AuAlSe2 [I-42d, tetragonal]; DFT-PBEsol (remark: doubtful: the gap is so narrow that the bands may be inverted); hole effective mass mh* harmonically averaged over directions 0.103 mₑ
Mn2AlB2 MAB phase [Cmmm], -1% uniaxial strain along [100]; DFT-r2SCAN; lattice parameter a 2.840 Å; b-axis lattice constant 11.10 Å; unit-cell edge length c 2.818 Å; mass per unit volume 5.926 g cm⁻³; ⟨dNN⟩ 1.990 Å; shortest bond length from Mn to its first coordination sphere 2.102 Å; vs experimental value: Mn2AlB2 (Cmmm): a = 2.921, b = 11.071, c = 2.897 Å (single crystal, 296 K, single-crystal X-ray diffraction, on the paper's own axes)